First-principles data

We ran GW (G0W0 from PBE) on trigonal In2PAs in P3m1, no. 156 (-0.5% uniaxial strain along [0001]) and found that its computed min. direct gap is 0.622 eV.
When tetragonal Hf2Ta5C7 (hafnium tantalum carbide) in I4/mmm, no. 139 is calculated with PBE, the mean atomic volume is 11.6 Å3/atom.
We ran PET-OMat-S (machine-learned potential) on orthorhombic Rb2Sr2Cl3I3 in Pmmm, no. 47 and found that its enthalpy of formation is -2.03 eV/atom.
When rhombohedral InGaZnO4 (indium gallium zinc oxide) in R3m, no. 160 is calculated with PBEsol (remark: doubtful), the harmonic mean of the directional hole effective masses is 1.006 m_0.
We ran MACE-MPA-0 (machine-learned potential) on AlB2-type CrB2 (at 8 GPa) and found that its mean atomic volume is 7.3 Å3/atom. Experiment gives CrB2 (P6/mmm) at ambient pressure a volume of 7.82 Å³/atom (diffraction).
When V2W5N7 in Amm2 is calculated with PET-MAD-S 1.6 (machine-learned potential), the wavenumber of the lowest-lying optical phonon at the Brillouin zone centre (negative if imaginary) is 44.64 1/cm.
We ran PBEsol+D3(BJ) on hexagonal Ga2TeSe in P-6m2, no. 187 (+1.6% uniaxial strain along [1-100]) and found that its mean atomic volume is 25.9 Å3/atom.
When tetragonal Pb2ZrSnO6 (lead zirconium tin oxide) in P4mm, no. 99 is calculated with PBEsol, the harmonic mean of the directional hole effective masses is 0.666 m_0.